First-principles data

compound & space group & case & functional & remark & result & measured \\
\hline
2H-Si0.5Ge0.5 & - & - & PBEsol & - & energy difference ΔE with respect to the Imm2 phase 17.03 meV/atom & - \\
VMg3O4 & No. 221 & - & PBEsol & - & V/N 9 Å³/atom & - \\
Al3Ta3C5 & No. 194 & - & PBEsol & - & E_f -0.3 eV per atom & - \\
Cu2Ni2N & No. 123 & +1.6% uniaxial strain along [110] & PBE & doubtful & density of electronic states g(E) within roughly 0.2 eV on either side of the Fermi level 0.626 states/eV per atom; spin polarization P close to the Fermi level -39.32 % & - \\
Sn2Ag2Sr & No. 139 & - & PBEsol & - & V/N 25 Å³/atom & volume = 25.58 Å³/atom (diffraction) \\
TiO2 & P3221 & +1.6% biaxial strain in the (0001) plane & PBE & without LO-TO splitting & maximum zone-center phonon frequency (no LO-TO splitting) 942 cm⁻¹ & unstrained TiO2 (P42/mnm): highest zone-centre phonon = 828 cm⁻¹ (300 K, polarised Raman) \\
BaPd2P2 & P4/mmm & - & LDA & - & V/N 19 Å³/atom & - \\
BaLi2SnSe4 & P-42c & - & PBE & - & V/N 29 Å³/atom & - \\
GaB7N8 & Imm2 & at 0.5 GPa & GFN1-xTB (tight binding) & - & hole effective mass (harmonic mean over directions) 1.809 m_e & - \\
VWSSe3 & No. 156 & on the lattice of WMoSSe3 & LDA (VWN) & - & density of electronic states g(E) within roughly 0.2 eV on either side of the Fermi level 0.396 states/eV per atom; spin polarization P close to the Fermi level -8.29 %; largest atomic spin magnetic moment 0.562 μB & - \\
ordered Sc0.25In0.25Al0.5N & No. 156 & -2% biaxial strain in the (10-10) plane & PBEsol & - & lowest q = 0 optical phonon frequency ν_opt (minus sign if imaginary) 72.06 cm⁻¹; average high-frequency dielectric constant 5.924; isotropically averaged refractive index n(λ → ∞) 2.434 & - \\
stishovite (silicon dioxide) & - & +3% uniaxial strain along [110] & PBEsol & without LO-TO splitting & maximum zone-center phonon frequency (no LO-TO splitting) 901 cm⁻¹ & unstrained SiO2 (P42/mnm): highest zone-centre phonon = 966.2 cm⁻¹ (Raman) \\
ordered HgGa0.5Al0.5O2 & No. 164 & - & PBE+U & - & V/N 13 Å³/atom & - \\
rock-salt zinc(II) oxide & - & +1% biaxial strain in the (001) plane, other dimensions held & rigid-ion Morse (force field) & without LO-TO splitting & maximum zone-center phonon frequency (no LO-TO splitting) 333 cm⁻¹ & ZnO (P63mc): highest zone-centre phonon = 552 cm⁻¹ (the silent B1 mode, at 10 K, by inelastic neutron scattering, on a single crystal) \\
TaS2 (tantalum(IV) sulfide) & - & two-dimensional crystal & PBE & - & mean nearest-neighbour (NN) spacing 2.480 angstrom; thickness t measured between outermost atomic centres 3.067 angstrom; a-axis length 3.379 angstrom; length of lattice vector b 5.848 angstrom; average Ta-site bond length (8 nearest neighbors) 2.705 angstrom & - \\
FeB-type TiSi & Pnma & - & SCAN & - & density of electronic states g(E) within roughly 0.2 eV on either side of the Fermi level 0.254 states/eV per atom & - \\
ordered Si0.5Sn0.5 & No. 194 & - & PET-OMAD-S (machine-learned potential) & - & C44 26.03 GPa & - \\
ordered SnSi1.5Ge0.5P4 & No. 6 & - & r2SCAN & - & first-shell ⟨d⟩ at the P site 2.334 angstrom & - \\
LaCu2InO4 & C2/m & - & SevenNet-0 (machine-learned potential) & - & V/N 16 Å³/atom & - \\
CSi9 & No. 82 & +3% shear strain between [100] and [001] & Tersoff (force field) & - & energy difference ΔE with respect to the unstrained lattice 3.910 meV/atom; shear stress σ_s 2.400 GPa & - \\
ordered Si0.25Ge0.75 & No. 156 & +1.5% biaxial strain in the (0001) plane & LDA & - & V/N 22 Å³/atom & - \\
rock-salt titanium monocarbide & - & - & PBEsol & - & V/N 10 Å³/atom & volume = 10.13 Å³/atom (diffraction) \\
Sn2Ge2TeO & No. 99 & - & PBE & - & density 6.317 g cm⁻³; mean nearest-neighbour (NN) spacing 2.743 angstrom; a-axis length 3.624 angstrom; lattice parameter c 10.53 angstrom; first-shell ⟨d⟩ at the Sn site 2.932 angstrom & - \\
ordered SnS0.5Se0.5 & No. 38 & - & HSE06@PBE & doubtful & computed band-gap energy 0.7 eV & - \\
ZrVN2 & Pmm2 & - & PBE & - & density of electronic states g(E) within roughly 0.2 eV on either side of the Fermi level 0.639 states/eV per atom; average v_F 2.342 10⁵ m/s; spin polarization P close to the Fermi level -30.93 %; largest atomic spin magnetic moment 0.367 μB & - \\
ordered Ge0.25Si0.75O2 & No. 44 & - & rigid-ion Morse (force field) & - & energy relative to the ordered Cmmm structure 0.183 meV/atom & - \\
CsBr (caesium bromide) & No. 194 & - & r2SCAN & - & B_0 9 GPa & CsBr (CsCl type, Pm-3m): bulk modulus = 15.5 GPa (mean cation polyhedral modulus, equals crystal's by symmetry) \\
Sb2Te3 & Pnma & -2.4% uniaxial strain along [001] & HSE06@PBE & doubtful: the k-points may have missed a band edge, or a crossing of bands & computed band-gap energy 0.6 eV & unstrained Sb2Te3 (R-3m): band gap = 0.28 eV \\
ordered Sn0.5Ge0.5O & No. 36 & - & GW (G₀W₀@PBE) & - & computed minimum direct band gap 2.673 eV & - \\
Ge3C & R3m & - & GFN1-xTB (tight binding) & - & C44 37.94 GPa; ν_VRH 0.360; Vickers hardness predicted by an empirical model 4.355 GPa; polycrystalline longitudinal sound velocity 5.069 km s⁻¹; aggregate shear-wave velocity V_S 2.371 km s⁻¹; Debye temperature Θ_D from the average sound velocity 299.9 K & - \\
ReBa2LiO6 & No. 225 & on the lattice of LiSr2ReO6 & r2SCAN & - & B_0 153 GPa & - \\
Ag2CO3 (silver(I) carbonate) & No. 12 & on the lattice of Na2CO3 & RPBE & - & hole effective mass (harmonic mean over directions) 1.732 m_e & - \\